Computed values

AM05 predicts that the Ni-Ta-Al compound Ni2TaAl [Fm-3m] has a volume of 12.9 Å³/atom.

PBE+D3 gives rocksalt NbC a bulk modulus of 318 GPa. In experiments on it, the bulk modulus is 307 GPa (initial value from lattice parameter compression, shock-based marker pressure scale, high-pressure X-ray diffraction).

HSEsol predicts that orthorhombic CaSiN2 has an energy of formation of -1.41 eV/atom.

BLYP predicts that W [Im-3m] has an isotropic shear modulus of 128 GPa, an isotropic Young's modulus of 334 GPa, an isotropic Poisson's ratio of 0.299, an elastic constant C11 of 469 GPa, an elastic constant C12 of 182 GPa and an elastic constant C13 of 182 GPa. Experiment gives W (Im-3m) a shear modulus of 161 GPa (approximate value), a Young's modulus of 407 GPa (bcc, 298 K), a Poisson's ratio of 0.28 (bcc), a C11 of 501 GPa (cubic, single crystal, 293 K) and a C12 of 200 GPa (single crystal, 298 K).

DFT (PBEsol) predicts that 1T-ZrS2 [P-3m1] has a lattice constant a of 3.629 Å and a lattice constant c of 5.887 Å. Experiment gives it a = 3.662, c = 5.813 Å (octahedral coordination).

HSE06 hybrid DFT predicts that NaCl-type NaBr (r2SCAN+rVV10 optimized structure) (remark: on the structure from r²SCAN+rVV10) has an electronic permittivity of 2.74. Experimentally, NaBr (Fm-3m) has an electronic permittivity of 2.62 (NaCl structure, square of refractive index).

PBE0 gives rocksalt TiN an isotropic shear modulus of 208 GPa, an isotropic Young's modulus of 511 GPa, an isotropic Poisson's ratio of 0.230, an elastic constant C11 of 641 GPa, an elastic constant C12 of 154 GPa and an elastic constant C13 of 154 GPa. As measured, it has a shear modulus of 176.2 GPa, a Young's modulus of 450 GPa (298 K), a Poisson's ratio of 0.22 (ceramic), a C11 of 625 GPa (cubic) and a C12 of 165 GPa (cubic).

SCAN predicts that Ba4B11O20F [Cmc21] has an energy of formation of -2.93 eV/atom.

revPBE gives anatase TiO2 (remark: without LO-TO splitting) a top optical phonon of 585 cm-1. Experimentally, TiO2 (I41/amd) has a highest zone-centre phonon of 639 cm⁻¹ (anatase, powder, Raman).

rVV10 predicts that C14 HfMn2 has a volume of 14.2 Å³/atom. When it is measured, the volume is 14.79 Å³/atom (diffraction).

optB86b-vdW predicts that the Ho-Ir compound HoIr [Pm-3m] has a volume of 19.4 Å³/atom. Experimentally, it has a volume of 19.36 Å³/atom (diffraction).

rev-vdW-DF2 gives CdSiP2 [I-42d] an elastic constant C33 of 102 GPa, an elastic constant C44 of 52.9 GPa and an elastic constant C66 of 49.9 GPa.

r2SCAN+rVV10 gives the Y-Al compound YAl2 [Fd-3m] an elastic constant C33 of 192 GPa, an elastic constant C44 of 64.1 GPa and an elastic constant C66 of 64.1 GPa.

PBE+U gives spinel ZnCr2Se4 a volume of 21.7 Å³/atom.

HSE06 hybrid DFT predicts that MnP-type PtGe has an energy of formation of -0.58 eV/atom. In experiments on it, the formation enthalpy is -90.79 kJ/mol, or -0.4705 eV/atom (direct synthesis calorimetry).

DFT (PBE) gives the europium gold antimonide EuAuSb [P63/mmc] an energy of formation of -0.87 eV/atom.